Simulation summary

RbNa7Fe2O6 (C2/m) | r2SCAN meta-GGA | maximum site-projected spin moment: 3.530 μB
ordered Ta0.6Nb0.4C (Cm, No. 8) | MACE-MPA-0 (machine-learned potential) | average volume per atom: 12 Å³/atom
Ga2PdLi (Fm-3m, No. 225), at 10 GPa | r2SCAN meta-GGA | lattice constant a: 5.942 Å | ρ: 8.004 g cm⁻³ | avg. NN distance rNN: 2.573 Å | shortest Pd nearest-neighbour distance: 2.573 Å | longest Pd bond length in the first coordination shell: 2.573 Å | dilatation ΔV/V: -7.938 %; vs observed: Ga2PdLi (Fm-3m) at ambient pressure: a = 6.055 Å (diffraction)
Co9MoTa2 (R-3m, No. 166) | r2SCAN meta-GGA | average DOS within approximately ±0.4 eV of the Fermi level: 0.827 states/eV per atom
TaRbCs2Se8 (I-42m, No. 121) | MACE-MPA-0 (machine-learned potential) (remark: doubtful: it relaxed to a cell whose proportions differ from the given one's by over 8%) | ΔEf: -0.7 eV atom⁻¹
MgCd5As4 (P-42m) | DFT (PBE) | lattice constant a: 6.417 Å | lattice parameter c: 6.432 Å | ρ: 5.555 g cm⁻³ | avg. NN distance rNN: 2.759 Å
CsCl-type cobalt monoaluminide | DFT-LDA | average DOS within approximately ±0.2 eV of the Fermi level: 0.405 states/eV per atom | mean Fermi speed: 3.380 10⁵ m/s | arithmetic mean of the Voigt and Reuss shear moduli: 127.0 GPa | Young's modulus (Voigt–Reuss–Hill average): 315.8 GPa | single-crystal elastic constant C11: 325.3 GPa | single-crystal elastic constant C12: 145.0 GPa; vs observed: Young's modulus 300 GPa (B2, 250 K)
zinc monoxide | DFT (PBEsol) (remark: without LO-TO splitting) | maximum zone-center phonon frequency (no LO-TO splitting): 531 1/cm; vs observed: highest zone-centre phonon 552 cm⁻¹ (the silent B1 mode, at 10 K, by inelastic neutron scattering, on a single crystal)
In5P4As (R3m) | r2SCAN meta-GGA | average volume per atom: 26 Å³/atom
In3P2As (P3m1), +2% biaxial strain in the (0001) plane | DFT-LDA | average volume per atom: 26 Å³/atom
beta-trisilicon tetranitride, at 10 GPa | DFT (PBEsol) | lattice constant a: 7.526 Å | lattice parameter c: 2.877 Å | ρ: 3.301 g cm⁻³ | avg. NN distance rNN: 1.715 Å | shortest N nearest-neighbour distance: 1.713 Å | longest N bond length in the first coordination shell: 1.721 Å; vs observed: Si3N4 (β, P63/m) at ambient pressure: a = 7.607, c = 2.911 Å (ceramic, sintered with BeO and MgO additions, X-ray diffraction); Si3N4 (β, hexagonal, P63/m) at ambient pressure: density 3.19 g/cm³ (theoretical density)
Co2NbP (I41/amd, No. 141) | DFT (PBE) | average volume per atom: 12 Å³/atom